- LiTi2Ta2N5 (R-3m): r2SCAN meta-GGA formation energy -1.5 eV per atom
- rhombohedral B2O7Si2 (R-3, No. 148): r2SCAN meta-GGA formation energy -2.8 eV per atom
- trigonal Hg7MoP13 (P-3, No. 147): r2SCAN meta-GGA formation energy 0.1 eV per atom
- hexagonal Cd3Zn (P63/mmc, No. 194): r2SCAN+rVV10 formation energy 0.1 eV per atom
- monoclinic Al7Cu3Ga4O18 (C2/m, No. 12): r2SCAN meta-GGA formation energy -2.5 eV per atom
- MgHfZr2N4 (P42/mmc): r2SCAN meta-GGA formation energy -1.8 eV per atom
- orthorhombic In3Pt5 (Cmmm, No. 65): r2SCAN meta-GGA formation energy -0.5 eV per atom
- monoclinic As6Pd2Rh (P21/c, No. 14): r2SCAN meta-GGA formation energy -0.4 eV per atom
- rhombohedral Hf3In2N2 (R-3m, No. 166): r2SCAN meta-GGA formation energy -1.1 eV per atom
- rhombohedral BCd3NO3 (R3m, No. 160): r2SCAN meta-GGA formation energy -1.2 eV per atom
- alpha′-Ga2S3 (Cc, No. 9): HSEsol formation energy -0.8 eV per atom; vs observed: formation enthalpy -516 kJ/mol (298 K, thermochemical tables)
- orthorhombic CuIn5Rh5Zn (Pmn21, No. 31), no spin: r2SCAN+rVV10 formation energy -0.4 eV per atom